Simulation summary

Compound, Symmetry, System, lab value, Theory, Calculated maximum bandgap in the neighbourhood of the Fermi energy [eV], Calculated ε(lowest unoccupied) − ε(highest occupied) [eV]
orthorhombic MgZn3Te4, "Amm2, #38", -, "MgZn3Te4 (alloy, F-43m): band gap 2.4 eV (UV-vis-NIR transmittance)", GGA-PBEsol, 1.226, 1.226
2H delafossite YCuO2, -, "Pb-for-Y substitution, substitution level 1/8", undoped YCuO2 (phase not stated): optical gap 3.5 eV, HSE, 2.959, 0.000
tetragonal Zn4O3S, "I-42m, #121", -, -, HSE, 2.343, 2.343
HfZr2PtSe8, P2/m, -, -, r²SCAN, 0.704, 0.704